First-principles data

Crystal	Space group	System	Method	Remark	Result	experimental value
indium phosphide	-	ε$_{biax}$ = +1% in the (110) plane	DFT-r2SCAN	-	cell volume per atom 26.1 Å3/atom	unstrained InP (F-43m): volume 25.27 Å³/atom (diffraction)
CsYSeTe	R3m	-	DFT-PBEsol	-	Debye temperature derived from elastic moduli 200.3 K	-
AlMoSiN	P6$_{3}$mc	-	PBEsol+SOC	doubtful: it includes the strain energy of another functional's geometry	enthalpy of formation -0.12 eV per atom	-
Cr$_{4}$N	Cmmm	under an applied pressure of 7.5 GPa	DFT (LDA)	-	density of states within about 0.2 eV of the Fermi energy 1.081 states/eV per atom	-
Ti$_{2}$Zn	P6$_{3}$/mmc	-	DFT-HSE06	doubtful: a missing or small moment may come from starting with too little spin, or none	cell volume per atom 16.1 Å3/atom	-
TiRh7	Fm-3m	+3% biaxial strain in the (001) plane	GFN1-xTB (tight binding)	-	strain-induced change in total energy 21.99 meV per atom; ⟨σ$_{∥}$⟩ (tension positive) 7.437 GPa	-
Sn$_{2}$PbSi	P3m1	under an applied pressure of 1.5 GPa	DFT-r2SCAN	-	density of states within about 0.2 eV of the Fermi energy 0.173 states/eV per atom	-
La$_{3}$InS	Pm-3m	-	M06-SX	-	density of states within about 0.2 eV of the Fermi energy 0.378 states/eV per atom	-